Formula, Space group, Case, experimental value, Theory, Remark, Result
NaBi, P4/mmm, "neutral Bi vacancy, 32-atom cell", -, PBE, -, mean radial displacement of the defect's first coordination shell (positive outward) -0.016 Å; greatest distance moved by any host atom 0.078 Å
YInN2, P4/mmm, "(110) surface, 9.6 Å film", -, PBEsol, -, work function Φ 3.8 eV
GeHfO4, P63mc, "As replacing O (site 1 of 2), 1 of 24 replaced", -, HSE06, doubtful, calculated max. energy gap near E_F 2.452 eV
InSe, R3m, "atomically thin sheet, 2L", -, rSCAN, -, E_vac − E_VBM 6.0 eV
Cd6S5Se, Cm, "Zn replacing Cd (site 1 of 6), 1 of 18 replaced", -, r2SCAN, -, a 15.38 Å; b lattice parameter 4.181 Å; lattice parameter c 9.928 Å; mean distance between the dopant and its 4 nearest neighbours 2.408 Å; per-atom volume change ΔV/V_0 -1.369 %
CdCl2, R-3m, "Sb replacing Cd, x_Sb = 25%", "undoped CdCl2 (R-3m): band gap 6.4 eV (single crystal, near-normal-incidence reflectance)", HSE06@PBE, -, calculated max. energy gap near E_F 1.811 eV; calculated HOMO-LUMO energy gap ΔE_HL 1.419 eV; net spin magnetisation per cell 1 Bohr magnetons; largest local magnetic moment (spin contribution) 0.346 Bohr magnetons
matlockite-type BaClF, -, "(100) surface, d_slab = 4.4 Å", -, PBE, -, E_vac − E_VBM 7.4 eV
Ag2GeLi, Fm-3m, "(110) surface, d_slab = 6.8 Å", -, PBEsol, doubtful: it includes the strain energy of another functional's geometry, surface energy γ 0.9 J/m²
Ge2NiPd, Pmn21, -, -, PET-OMat-S (machine-learned potential), -, B_0 122 GPa
TiPtS4, P-3m1, "neutral Ti-on-S antisite (next to 3 Ti), 24-atom cell, from the pure elements", -, PBE+D3(BJ), -, E_f 3.1 eV
SSn, Pnma, "(010) surface, d_slab = 6.0 Å", "SSn (Pnma): electron affinity 3.65 eV (single crystal, 300 K, XPS and IPES)", WC, -, electron affinity (EA) 4.1 eV
BaTiO3, Amm2, "neutral O interstitial, 30-atom cell, from the pure elements", -, PBEsol, doubtful: it includes the strain energy of another functional's geometry, E_f 1.1 eV